Crystal & Symmetry & experiment & Functional & Remark & Result \\
\hline
manganese(II) sulfate & P-1 & MnSO4 (Cmcm): ordered moment 4.8 μB (for Mn, 4.2 K, neutron powder diffraction) & r2SCAN+U & - & largest site-resolved magnetic moment 4.25 μB; μ_0M_s 0.00 T; E(lowest non-FM order) − E(FM) -4 meV per magnetic atom \\
manganese monoxide & P-6m2 & MnO (Fm-3m): ordered moment 4.79 μB (for Mn) & r2SCAN+U & - & largest site-resolved magnetic moment 4.24 μB; μ_0M_s 0.00 T; E(lowest non-FM order) − E(FM) -109 meV per magnetic atom \\
η-Fe5Si3 & - & ordered moment 1.55 μB (D8_8 (Mn5Si3 type), for Fe, 0 K, 6g site), saturation magnetisation 0.75 T & DFT (PBE) & - & largest site-resolved magnetic moment 1.81 μB; μ_0M_s 0.98 T; magnitude of the spin polarisation of the Fermi-level density of states 37 %; E(lowest non-FM order) − E(FM) 6 meV per magnetic atom \\
Os2VSi & Fm-3m & - & DFT (PBE) & - & largest site-resolved magnetic moment 0.76 μB; μ_0M_s 0.00 T; magnitude of the spin polarisation of the Fermi-level density of states 0.0 %; E(lowest non-FM order) − E(FM) -12 meV per magnetic atom \\
RuFe2H6 & I4/mmm & - & r2SCAN meta-GGA & - & largest site-resolved magnetic moment 3.26 μB; μ_0M_s 0.00 T; E(lowest non-FM order) − E(FM) -161.2 meV per magnetic atom \\
FeMnHf2 & P4/mmm & - & r2SCAN meta-GGA & - & largest site-resolved magnetic moment 2.92 μB; μ_0M_s 0.24 T; magnitude of the spin polarisation of the Fermi-level density of states 46 %; E(lowest non-FM order) − E(FM) -6 meV per magnetic atom \\
UAsS & P4/nmm & ordered moment 1.24 μB (for U, 4 K, neutron powder diffraction), saturation moment per atom 0.39 μB (4.2 K, spontaneous moment from easy-axis magnetisation) & r2SCAN+rVV10 & the magnetic order is undecided & largest site-resolved magnetic moment 2.36 μB; μ_0M_s 0.49 T; magnitude of the spin polarisation of the Fermi-level density of states 71 %; E(lowest non-FM order) − E(FM) 1 meV per magnetic atom \\
europium(III) hydroxide & P63/m & - & r2SCAN+rVV10 & the magnetic order is undecided & largest site-resolved magnetic moment 5.97 μB; μ_0M_s 1.12 T; E(lowest non-FM order) − E(FM) 0.0 meV per magnetic atom \\
Rb2NiMnBr6 & P4/mbm & - & r2SCAN+U+rVV10 & - & largest site-resolved magnetic moment 4.50 μB; μ_0M_s 0.00 T; E(lowest non-FM order) − E(FM) -95.1 meV per magnetic atom \\
SrEuMgNbO6 & Cm & - & r2SCAN meta-GGA & - & largest site-resolved magnetic moment 6.00 μB; μ_0M_s 0.56 T; E(lowest non-FM order) − E(FM) 3 meV per magnetic atom \\
PdMnF6 & P21/c & - & r2SCAN+U & - & largest site-resolved magnetic moment 2.67 μB; μ_0M_s 0.56 T; E(lowest non-FM order) − E(FM) 3 meV per magnetic atom \\
TaCr2O6 & Pbcn & - & r2SCAN+U+rVV10 & - & largest site-resolved magnetic moment 2.37 μB; μ_0M_s 0.63 T; magnitude of the spin polarisation of the Fermi-level density of states 100 %; E(lowest non-FM order) − E(FM) 10 meV per magnetic atom \\
FeCsO2 & Pnma & FeCsO2 (Pbca): ordered moment 3.9 μB (for Fe, neutron powder diffraction) & DFT (PBE) & - & largest site-resolved magnetic moment 3.17 μB; μ_0M_s 0.00 T \\
V2O3F3 & P1 & - & r2SCAN+U & the magnetic order is undecided & largest site-resolved magnetic moment 0.72 μB; μ_0M_s 0.09 T; E(lowest non-FM order) − E(FM) 1 meV per magnetic atom \\
OsCrFeLiO6 & R3 & - & r2SCAN meta-GGA & - & largest site-resolved magnetic moment 3.67 μB; μ_0M_s 0.11 T; E(lowest non-FM order) − E(FM) -10 meV per magnetic atom \\
MoLiF4 & P2/c & - & HSE06 hybrid DFT & - & largest site-resolved magnetic moment 1.64 μB; μ_0M_s 0.00 T \\
IrNaO3 & Imma & - & r2SCAN meta-GGA & the magnetic order is undecided & largest site-resolved magnetic moment 0.77 μB; μ_0M_s 0.40 T; magnitude of the spin polarisation of the Fermi-level density of states 56 %; E(lowest non-FM order) − E(FM) 1.2 meV per magnetic atom \\
OsCl4 & P-31m & - & r2SCAN meta-GGA & - & largest site-resolved magnetic moment 1.23 μB; μ_0M_s 0.00 T; E(lowest non-FM order) − E(FM) -48 meV per magnetic atom \\
PtMn3N & P4/mmm & - & r2SCAN meta-GGA & - & largest site-resolved magnetic moment 3.52 μB; μ_0M_s 0.86 T; magnitude of the spin polarisation of the Fermi-level density of states 10 %; E(lowest non-FM order) − E(FM) -176 meV per magnetic atom \\
HfFe2N3 & R3m & - & r2SCAN meta-GGA & - & largest site-resolved magnetic moment 3.33 μB; μ_0M_s 0.00 T; E(lowest non-FM order) − E(FM) -355 meV per magnetic atom \\
Mn3CoLi4O8 & C2/m & - & r2SCAN+U & the magnetic order is undecided & largest site-resolved magnetic moment 3.38 μB; μ_0M_s 0.64 T; E(lowest non-FM order) − E(FM) -7 meV per magnetic atom \\
CoO2 & C2/m & - & r2SCAN meta-GGA & - & largest site-resolved magnetic moment 0.87 μB; μ_0M_s 0.00 T; E(lowest non-FM order) − E(FM) -31.4 meV per magnetic atom \\
NaCrO5S & C2/c & - & r2SCAN meta-GGA & - & largest site-resolved magnetic moment 2.16 μB; μ_0M_s 0.00 T; E(lowest non-FM order) − E(FM) -82 meV per magnetic atom \\
AlRh4Mn2Ge & P4/mmm & - & r2SCAN meta-GGA & - & largest site-resolved magnetic moment 3.85 μB; μ_0M_s 0.98 T; magnitude of the spin polarisation of the Fermi-level density of states 44 %; E(lowest non-FM order) − E(FM) 100 meV per magnetic atom \\
Ni2NaTeO6 & C2 & - & r2SCAN+rVV10 & - & largest site-resolved magnetic moment 1.63 μB; μ_0M_s 0.00 T; E(lowest non-FM order) − E(FM) -3 meV per magnetic atom \\
WScI6 & Fm-3m & - & r2SCAN+rVV10 & - & largest site-resolved magnetic moment 1.96 μB; μ_0M_s 0.00 T; E(lowest non-FM order) − E(FM) -50 meV per magnetic atom \\
Al7CrO14H4 & P1 & - & r2SCAN+U & - & largest site-resolved magnetic moment 2.39 μB \\
PtCoO4 & P21/c & - & r2SCAN meta-GGA & - & largest site-resolved magnetic moment 0.25 μB; μ_0M_s 0.21 T; magnitude of the spin polarisation of the Fermi-level density of states 78 %; E(lowest non-FM order) − E(FM) 17 meV per magnetic atom \\
CdGd2Se4 & I-42d & - & r2SCAN meta-GGA & - & largest site-resolved magnetic moment 6.98 μB; μ_0M_s 0.00 T; E(lowest non-FM order) − E(FM) -1 meV per magnetic atom \\
NiMn2Cr2Se6 & R-3 & - & r2SCAN meta-GGA & - & largest site-resolved magnetic moment 4.26 μB; μ_0M_s 0.76 T; E(lowest non-FM order) − E(FM) -20 meV per magnetic atom \\
Co4LuB & P6/mmm & saturation moment per atom 0.357 μB & r2SCAN meta-GGA & the magnetic order is undecided & largest site-resolved magnetic moment 1.92 μB; μ_0M_s 0.74 T; magnitude of the spin polarisation of the Fermi-level density of states 32 % \\
cobalt(III) fluoride & Imma & CoF3 (R-3c): ordered moment 4.4 μB (for Co, 4.2 K) & r2SCAN+U & - & largest site-resolved magnetic moment 3.13 μB; μ_0M_s 0.00 T; E(lowest non-FM order) − E(FM) -150 meV per magnetic atom \\